HISS predicts that rock-salt titanium nitride (-2.4% biaxial strain in the (111) plane) has an average volume per atom of 8.9 A^3/atom. When unstrained TiN (Fm-3m) is measured, the volume is 9.49 Å³/atom (diffraction).